DFT results

Cd2SnBr6 (#12), 2D sheet, 1 layer thick | r2SCAN+D3(BJ) | cleavage energy 0.18 J/m2
half-Heusler CePtBi | r2SCAN+SOC | DOS within ~0.2 eV of EF 0.250 states/eV per atom | maximum site-projected spin moment 0.910 Bohr magnetons | magnitude of the largest atomic orbital magnetic moment 0.205 Bohr magnetons
Ga4Al4N7P (Cm), neutral N vacancy (site 7 of 7), 32-atom cell | AM05 | computed energy gap between occupied and unoccupied states 0.000 eV
(110) MgYPt2 surface (#225), t_film = 7.0 Å | DFT-HSE06 (remark: doubtful: it includes the strain energy of another functional's geometry) | surface energy 1.05 J/m2
LiCl (P63/mmc), (10-10) surface, 12.3 Å film | DFT-r2SCAN | computed Eg (direct) 6.494 eV; vs experimental value: bulk LiCl (Fm-3m): band gap = 9.4 eV
K3ScV2O8 (P-3m1), Ba substituting for K (12-fold site), 11.1% Ba | r2SCAN+rVV10 | net spin magnetic moment per cell 0.989 Bohr magnetons | maximum site-projected spin moment 0.118 Bohr magnetons
Y4CTe2 (#12) | PET-OMAD-S (machine-learned potential) | formation energy per atom -0.98 eV per atom
(100) Mg2In5Bi surface (#55), t_film = 10.2 Å | DFT-PBEsol (remark: doubtful: the cells may differ in a second way, such as a distortion that only some of them made, so their differences needn't come from the stated change) | vacuum work function 3.89 eV
Hf3Rh2CuGaAl2 (#8), Ge atom occupying an Al lattice site, 1/6 substitution | DFT-r2SCAN (remark: doubtful: the average over energy may be far from the value at the Fermi level itself, and can even change the other way) | DOS within ~0.4 eV of EF 0.320 states/eV per atom
Hf5MoRu4 (P4/mmm), (110) surface, 4.5 Å film | DFT-HSE06 | vacuum work function 3.92 eV
SrAl2Se4 (#66), Sn atom occupying an Al lattice site, 1/16 substitution | DFT (LDA) | net spin magnetic moment per cell 1 Bohr magnetons | maximum site-projected spin moment 0.144 Bohr magnetons
Li3VOF5 (#1), Cr atom occupying a vanadium lattice site, 1/4 substitution | DFT-r2SCAN | a 4.914 Å | lattice parameter b 4.950 Å | lattice constant c 5.153 Å | average distance from the impurity site to its closest neighbour 1.665 Å | volumetric strain based on volume per atom -0.113 %
(100) Au2GeSb surface (#59), t_film = 12.5 Å | rev-vdW-DF2 (remark: doubtful: it includes the strain energy of another functional's geometry) | surface energy 0.78 J/m2
TaWSSe3 (Cm) | r2SCAN+D3(BJ) | DOS within ~0.4 eV of EF 0.321 states/eV per atom
HfZrVTe2Se4 (#1) | r2SCAN+D3(BJ)-ATM (remark: doubtful: it includes the strain energy of another functional's geometry) | enthalpy of mixing ΔH_mix from the R3 end members HfZrVTe6 and HfZrVSe6 7.223 meV atom⁻¹
(110) Ga7Al3 surface (#12), t_film = 7.7 Å | DFT-PBEsol | surface energy 0.73 J/m2
AlGaTe2 (#8) | DFT (LDA) | computed E_gap 0.52 eV
Sr2PtH4 (I4/mmm), neutral Pt interstitial, 35-atom cell, from the pure elements | PET-OMAD-S (machine-learned potential) | ΔEf -0.33 eV
NiSiO3 (#15), neutral vacancy on the O sublattice (site 3 of 3), 40-atom supercell, referenced to the pure elements | r2SCAN+rVV10 (remark: doubtful: it includes the strain energy of another functional's geometry) | ΔEf 5.90 eV
ZrTaCSn (#164) | r2SCAN+D3(BJ) | DOS within ~0.2 eV of EF 0.367 states/eV per atom
Ba2CaNi3Sn3Ge6 (#42) | SevenNet-l3i5 (machine-learned potential) | polycrystalline shear modulus in the Voigt-Reuss-Hill approximation 19.12 GPa | modulus of elasticity (Hill average) 52.09 GPa | ω_max(Γ) of the simulation cell 210.7 1/cm | enthalpy of mixing ΔH_mix from the I4mm end members BaNiSnGe2 and CaNiSnGe2 2.195 meV atom⁻¹ | ν (Hill average) 0.362 | longitudinal wave speed cL in a polycrystal 3.700 km s⁻¹
Tl2MnBr4Cl2 (#139) | PBEsol+SOC | maximum site-projected spin moment 2.859 Bohr magnetons | magnitude of the largest atomic orbital magnetic moment 0.061 Bohr magnetons
(11-20) RuCo2PtAl4 surface (#166), t_film = 8.3 Å | DFT-r2SCAN | surface energy 2.11 J/m2
HfNbCoSi2 (#12) | DFT-r2SCAN | DOS within ~0.4 eV of EF 0.544 states/eV per atom